We ran DFT-r2SCAN on SrAu$_5$Zn in I$\bar{4}$m2, No. 119 and found that its average volume per atom is 19.6 Å³ per atom.
When Na$_2$Rh$_{12}$Ge$_7$ in P$\bar{6}$, No. 174 is calculated with DFT-r2SCAN, the average volume per atom is 15.4 Å³ per atom.
We ran DFT-r2SCAN on Hf7Cu10 in Cmce and found that its average volume per atom is 15.6 Å³ per atom.
When Sc$_3$TaO$_6$ in Ia$\bar{3}$, No. 206 is calculated with DFT-r2SCAN, the average volume per atom is 11.9 Å³ per atom.
We ran r²SCAN+rVV10 on Au6InAl2 in I4/mmm and found that its average volume per atom is 17.1 Å³ per atom.
When Ca5Si2N6 in C2/c is calculated with r²SCAN+rVV10, the average volume per atom is 14.0 Å³ per atom. When Ca5Si2N6 (C2/m) is measured, the volume is 14.34 Å³/atom (293 K, diffraction).
We ran r²SCANh on Ag$_{16}$BiGa$_{15}$Te$_8$S$_{24}$ in P1, No. 1 and found that its average volume per atom is 23.8 Å³ per atom.
We ran r²SCAN+rVV10 on Ag$_8$Hg$_3$Sn$_4$TaSe$_{16}$ in P1, No. 1 and found that its average volume per atom is 27.1 Å³ per atom.